{"formula": "tetragonal NiRu", "sg": "P4/mmm", "xc": "GGA-PBE", "average DOS within approximately ±0.2 eV of the Fermi level [states/eV per atom]": 1.311, "mean Fermi velocity ⟨vF⟩ [10⁵ m/s]": 3.897}
{"formula": "orthorhombic ScNbB2", "sg": "Pmn2_1", "case": "(100) surface, 6.3 Å thick", "xc": "GGA-PBE", "average nearest-neighbor distance [Å]": 2.046, "film thickness t from the outermost nuclear positions [Å]": 5.072, "shortest interatomic distance d_min [Å]": 1.722}
{"formula": "monoclinic WMoS2Se2", "sg": "Cm", "case": "S_W (q = 0) center, supercell size: 36 atoms", "xc": "r2SCAN+D3(BJ)", "average outward breathing displacement of the defect's nearest neighbours [Å]": 0.167, "maximum host-atom displacement [Å]": 0.399}
{"formula": "3C-gallium phosphide", "case": "(110) surface, 5.8 Å thick", "xc": "LDA", "ionization energy [eV]": 5.61, "experiment": "ionisation energy 6.01 eV ((110) face)"}
{"formula": "gamma-TiCu", "case": "(100) surface, 9.4 Å thick", "xc": "GGA-PBE", "E_surf [J/m^2]": 2.02}
{"formula": "In2Al3As4Sb", "sg": "R3m", "xc": "PET-OMat-S (machine-learned potential)", "enthalpy of formation [eV/atom]": -0.30}
{"formula": "tetragonal Fe2CoNi", "sg": "P4/mmm", "case": "(110) surface, 6.2 Å thick", "xc": "GGA-PBE", "net magnetic moment μ [μ_B/atom]": 2.06}
{"formula": "tetragonal diiron boride (Fe2B)", "sg": "I4/mcm", "case": "(101) surface, 8.0 Å thick", "xc": "GGA-PBEsol", "work function Φ [eV]": 4.40, "experiment": "Fe2B (I4/mcm): work function 3.3 eV"}
{"formula": "cubic LuNi4Sn", "sg": "F-43m", "case": "Lu_Ni (q = 0) center, supercell size: 24 atoms", "xc": "GGA-PBE", "average DOS within approximately ±0.4 eV of the Fermi level [states/eV per atom]": 0.818}
{"formula": "ScB2N3", "sg": "C2/m", "case": "(110) surface, 7.6 Å film", "xc": "LDA", "electron affinity [eV]": 3.01}
{"formula": "orthorhombic SnGe", "sg": "Pmma", "case": "v_Sn (q = 0) center, supercell size: 32 atoms, chemical potential limit: Ge-rich", "xc": "r²SCAN", "formation energy E_f [eV]": 1.95}
{"formula": "face-centered cubic platinum", "case": "(110) surface, 8.4 Å thick", "xc": "GGA-PBE", "E_surf [J/m^2]": 1.92, "experiment": "Pt (Fm-3m): mean surface energy 2.28 J/m² (polycrystal)"}